First-principles data

Zn2SSe [P3m1]; HSE06@PBE; calculated energy band gap 2.60 eV
TiHf3O8 [I-42m], on the lattice of Hf3ZrO8; r²SCAN; calculated energy band gap 3.68 eV
Ga5BAs6 [P3m1]; GGA-PBEsol; calculated energy band gap 0.00 eV
Pt2IrPd3Ge3 [Pm], -3% biaxial strain in the (010) plane; GGA-PBE; calculated energy band gap 0.00 eV
La2BiFeO6 [P-6m2]; RPBE; calculated energy band gap 0.00 eV
Al3Ga5N8 [Cm], +1% uniaxial strain along [001]; GGA-PBEsol; calculated energy band gap 2.57 eV
GaAlIn2N4 [Cm], +1% biaxial strain in the (100) plane; PW91; calculated energy band gap 0.80 eV
Ag6CSe [P-6m2]; LAK; calculated energy band gap 0.00 eV
BaHfNi4Al6 [P6/mmm], +2.4% biaxial strain in the (0001) plane; LDA; calculated energy band gap 0.00 eV
cubic CdRbCl3 [Pm-3m], on the lattice of CsCdCl3; PW91; calculated energy band gap 1.71 eV
SiGe [Cm], +1% biaxial strain in the (001) plane; GGA-PBE; calculated energy band gap 0.40 eV [experiment: Si0.5Ge0.5 (alloy, amorphous): optical gap = 1.43 eV (film, hydrogenated a-Si,Ge:H, about 50 at.% Ge, magnetron sputtered, Tauc plot)]
4H-SiC, started as P63mc; HSE06@PBE; calculated energy band gap 3.19 eV [experiment: band gap = 3.1 eV (4H, 298 K)]
MgSiN2 [P3m1]; GW (G₀W₀@PBE); calculated energy band gap 3.28 eV [experiment: MgSiN2 (wurtzite-type superstructure, orthorhombic, Pna21): band gap = 5.6 eV (powder, X-ray absorption and emission spectroscopy)]
YGaSb2 [P3m1]; HSE06@PBE; calculated energy band gap 0.49 eV
In2NbTaSe4 [P-6m2], at 3 GPa; GGA-PBEsol; calculated energy band gap 0.00 eV
SiSb2O7 [P6_3/m]; HSE06@PBE; calculated energy band gap 3.45 eV